First-principles data

compound; symmetry; system; theory; remark; net magnetic moment μ [Bohr magnetons per atom]; experiment
MnBBiO; #26; -; DFT-HSE06; -; 0.0; -
Fe3As2O8; P-1; -1% biaxial strain in the (001) plane; DFT-PBEsol; -; 0.9; -
rubidium praseodymium sulfide (RbPrS2); #166; +1.5% biaxial strain in the (0001) plane, other dimensions held; DFT-PBEsol; -; 0.5; -
intermetallic Co7Al; #225; +1.6% biaxial strain in the (001) plane, other dimensions held; DFT-r2SCAN; -; 1.5; -
strontium chromium oxide (SrCrO2); #123; on the lattice of SrCuO2; v2-sregTM; -; 0.7; -
strontium nickel iron fluoride (SrNiFeF7); #5; -; DFT-r2SCAN; -; 0.0; -
intermetallic MoWIr2Co4; #38; -; vdW-DF-cx; -; 0.1; -
intermetallic Mn2CoIn; #216; +3.6% biaxial strain in the (001) plane; LDA (VWN); doubtful; 0.4; unstrained Mn2CoIn (F-43m): saturation moment per atom = 0.475 μB (polycrystal, 5 K, SQUID)
intermetallic Ta4FeCu3; #123; on the lattice of Zr4FeCu3; DFT (LDA); -; 0.1; -
intermetallic Co3Ga; #221; -; DFT-PBEsol; -; 1.0; -
intermetallic Ru5Mn3; #139; -; DFT-PBEsol; not the ground state; 0.4; -
zirconium chromium selenide (Zr3CrSe8); #164; -; DFT-HSE06; -; 0.2; -
cesium manganese fluoride (CsMnF6); #166; -; LDA+U; -; 0.3; -
intermetallic Ta4Co7Ag; #166; -3% uniaxial strain along [1-100]; HSEsol; -; 1.3; -
Fe2Pt7; Fmmm; -; DFT (LDA); -; 0.9; -
BiCrCl6; C2; on the lattice of BiCrBr6; DFT-HSE06; -; 0.4; -
cobalt germanide (Co5Ge); #164; -; DFT-PBEsol; -; 1.1; -
Cr2Al; P-3m1; spins parallel; DFT (LDA); -; 0.0; -
MnAu2Ag6; P-1; -; vdW-DF-cx; -; 0.5; -
vanadium selenide (VSe2); #160; at 0.5 GPa; DFT (LDA); -; 0.2; -
IrFe8; I4/mmm; -; DFT-PBEsol; doubtful; 0.0; -
strontium palladium iron fluoride (SrPdFeF6); #163; -; DFT-r2SCAN; -; 0.4; -
intermetallic MnAg3Zn4; #123; -; optPBE-vdW; -; 0.3; -
MnCoPtAu6; Cm; -; r²SCAN+rVV10; -; 0.7; -